formula & space group & case & functional & remark & result & measured \\
\hline
ordered InSb0.75As0.25 & P-43m & - & LDA & doubtful: it includes the strain energy of another functional's geometry & formation energy per atom -0.09 eV per atom & - \\
β-trigermanium tetranitride & - & - & GGA-PBEsol & - & density 5.258 g/cm^3; average nearest-neighbor distance 1.836 Å; a 8.051 Å; c 3.082 Å; mean Ge–neighbor distance (4 nearest neighbors) 1.840 Å & a = 8.038, c = 3.074 Å (powder); Ge3N4 (hexagonal): density = 5.25 g/cm³ (powder, 298 K) \\
titanium orthosilicate(010) surface & Cmmm & 15.9 Å film & SevenNet-0 (machine-learned potential) & - & surface energy σ 0.87 J/m2 & - \\
NiAs-type chromium(II) telluride(10-10) surface & - & 3.6 Å film & GGA-PBE & - & average nearest-neighbor distance 2.810 Å; extent of the slab's atomic coordinates along the surface normal 2.154 Å; min. internuclear distance 2.810 Å & - \\
AuAl(010) surface & P21/m & 7.0 Å film & GGA-PBEsol & doubtful: it includes the strain energy of another functional's geometry & surface energy σ 1.18 J/m2 & - \\
Cr2MoWN4 & P2/m & - & PET-OMat-S (machine-learned potential) & - & volume per atom 9.3 Å³ per atom & - \\
ordered In0.5Ga0.5Te & - & Hg replacing Ga (HgGa) in a sheet, 1 in 9 & GGA-PBEsol & - & a 4.201 Å; thickness between the outermost atoms 5.283 Å; average distance from the impurity site to the 4 nearest atoms 2.801 Å; relative change in area per atom 1.683 % & - \\
HgZnSSe & P3m1 & Sb replacing Se (SbSe), 1 in 9 & GGA-PBEsol & - & a 4.070 Å; c 6.732 Å; average distance from the impurity site to the 4 nearest atoms 2.596 Å; relative change in mean atomic volume 1.025 % & - \\
WHfTi2O8 & P2 & - & MACE-MPA-0 (machine-learned potential) & - & transverse elastic wave velocity in the polycrystal 2.583 km s⁻¹; Debye temperature from elastic constants 369.9 K & - \\
alpha-AlF3 & R-3c & neutral H interstitial, 32-atom cell, Al-rich & PET-OMat-S (machine-learned potential) & - & ΔEf 2.61 eV & - \\
Hf2S2SeTe & P3m1 & Sc replacing Hf (ScHf) (3-fold site), 25% Sc & r²SCAN+rVV10 & doubtful: the average over energy may be far from the value at the Fermi level itself, and can even change the other way & DOS near EF (about ±0.4 eV) 0.133 states/eV per atom & - \\
bismuth tellurium iodide & P3m1 & freestanding sheet, 2 layers & r²SCAN+D3(BJ) & - & cleavage energy 0.26 J/m2 & - \\
GST-124 & R3m & freestanding sheet, 1 layer & HSEsol & doubtful & electron affinity 5.11 eV & - \\
HfTi2N3 & P-3m1 & - & GGA-PBEsol & without LO-TO splitting & highest phonon wavenumber at q = 0 (without LO–TO splitting) 579 1/cm & - \\
InAlO3 & R3c & - & GGA-PBE & - & a 5.197 Å; c 13.52 Å; density 5.981 g/cm^3; average nearest-neighbor distance 1.950 Å; min. internuclear distance 1.906 Å & - \\
yuanjiangite (AuSn) & - & (11-20) slab, 4.3 Å film & PET-OMAD-S (machine-learned potential) & - & surface energy σ 0.68 J/m2 & - \\